DFT results

| Compound | Space group | Case | Theory | Result | experiment |
|---|---|---|---|---|---|
| (101)-oriented monoclinic Ba<sub>2</sub>SiSe<sub>2</sub>S<sub>2</sub> surface | P2<sub>1</sub>/m | - | r2SCAN+rVV10 | γ<sub>surf</sub> 0.5 J/m2 | - |
| orthorhombic ScSbS<sub>3</sub> | Pnma | - | DD-RSH-CAM with spin-orbit coupling | calculated band gap 2.2 eV | - |
| (001)-oriented monoclinic La<sub>16</sub>OsO<sub>16</sub>Se<sub>3</sub>S<sub>8</sub> surface | Cm | - | DFT-r2SCAN | γ<sub>surf</sub> 0.8 J/m2 | - |
| hexagonal UCoAl<sub>4</sub> | P-62m | - | DFT-r2SCAN | ρ 6.81 g/cm^3; signed distance to the hull of all other phases (positive above) 25 meV/atom; E<sub>coh</sub> 4.44 eV atom⁻¹; DOS at E<sub>F</sub> 0.53 per eV per atom | - |
| hcp zirconium | - | NM calculation | r2SCAN+rVV10 | ρ 6.51 g/cm^3; E<sub>coh</sub> 5.97 eV atom⁻¹; DOS at E<sub>F</sub> 0.763 per eV per atom | Zr (P63/mmc): density 6490 kg/m³ (343 K), cohesive energy 6.25 eV per atom (tabulated as surface binding energy, taken equal to cohesive energy) |
| tetragonal Mo<sub>4</sub>FeB<sub>3</sub> | I4/mcm | - | DFT-r2SCAN | G 162 GPa; tensile modulus 411 GPa | - |
| orthorhombic HgNb<sub>2</sub>O<sub>6</sub> | Pbcn | - | DFT-HSE06 | calculated band gap 4.3 eV | - |
| orthorhombic LiRhCu<sub>2</sub> | Cmmm | - | DFT-r2SCAN | formation energy per atom -0.1 eV atom⁻¹ | - |
| monoclinic Ta<sub>4</sub>Nb<sub>2</sub>C<sub>5</sub> | C2/m | - | DFT-r2SCAN | V/N 12 Å^3/atom | - |
| germanium disulphide-II | - | - | G0W0 from r2SCAN (with r2SCAN's spin-orbit coupling added) | calculated E<sub>g</sub>^dir (G0W0+SOC) 4.24 eV; calculated direct QP gap minus fundamental QP gap (G_0W_0, SOC included) 0.19 eV | - |
| rhombohedral magnesium orthotellurate (Mg<sub>3</sub>TeO<sub>6</sub>) | R-3 | - | DFT-HSE06 | calculated band gap 5.2 eV | - |
| monoclinic ZrTiTe<sub>4</sub> | P2/m | - | optB86b-vdW | V/N 28 Å^3/atom | - |
| fcc titanium | - | - | DFT-r2SCAN | V/N 17 Å^3/atom | Ti (P63/mmc): volume 17.66 Å³/atom (diffraction) |
| α-quartz silicon(IV) oxide | - | F at an interstitial site | the study of a defect (r2SCAN, against HSE06's band edges) | energy of formation of the defect with the Fermi energy at the gap centre, in the growth limit that favours it 1.56 eV; ΔE<sub>f</sub> of the interstitial (E<sub>F</sub> at mid-gap, μ of the pure element) -0.98 eV | - |
| rhombohedral Zn<sub>3</sub>In<sub>2</sub>F<sub>8</sub> | R-3m | - | DFT-r2SCAN | incompressibility 15 GPa | - |
| cubic Tc<sub>3</sub>Ni | Pm-3m | - | DFT-r2SCAN | V/N 13 Å^3/atom | - |